CrMoN3F3 (Cm, no. 8) by PBEsol → ⟨dNN⟩ (Cr site, 6-fold coordination) 1.918 Å
K5PS4Cl2 (Amm2, no. 38) by PBE → lowest optical phonon frequency at Γ (imaginary shown as negative) 46.54 cm⁻¹
herzenbergite (stannous sulfide) by LDA → volume per atom 23.0 Å³/atom; vs expt.: volume 24.54 Å³/atom (diffraction)
Al2ScN3 (P3m1), +4.5% uniaxial strain along [1-100] by PBEsol → lowest optical phonon frequency at Γ (imaginary shown as negative) 88.10 cm⁻¹, average ε∞ 5.581, long-wavelength index of refraction (isotropic average) 2.362
spinel MnIn2O4, ε_biax = +0.75% in the (001) plane by PBE → volume per atom 13.6 Å³/atom
hafnium zirconium tantalum nitride (Hf2Zr3TaN6) (P3m1, no. 156), ε_biax = -4.5% in the (0001) plane by PBE → volume per atom 11.0 Å³/atom
scandium orthotantalate (ScTaO4) (P-4m2, no. 115), pressurized to 2.5 GPa by PBE → calculated energy gap 2.69 eV
CdPTe3 (R-3, no. 148) by rev-vdW-DF2 → calculated density 5.793 g/cm3, average nearest-neighbor distance 2.547 Å, a 7.091 Å, c-axis length 20.79 Å, ⟨dNN⟩ (Cd site, 6-fold coordination) 3.050 Å
indium aluminum phosphide (InAl2P3) (P3m1, no. 156), +2% strain applied along the [1-100] axis by GFN1-xTB (tight binding) → volume per atom 23.3 Å³/atom
Ta-Au-Pd compound Ta2AuPd (Pmmm, no. 47) by r2SCAN → N(E) within ~0.2 eV of EF 0.569 states/eV per atom, mean Fermi velocity ⟨vF⟩ 5.809 10⁵ m/s
YNbN2S (P-6m2, no. 187) by PBE → volume per atom 15.0 Å³/atom
indium monoantimonide (InSb) (Immm, no. 71) by WC → N(E) within ~0.4 eV of EF 0.412 states/eV per atom